How well do first-principles methods describe C12H14I2N2O8 (P-1)?

Volume
- calculated, r2SCAN+rVV10: 10.77 Å³/atom
- expt.: 11.61 Å³/atom (298 K, diffraction)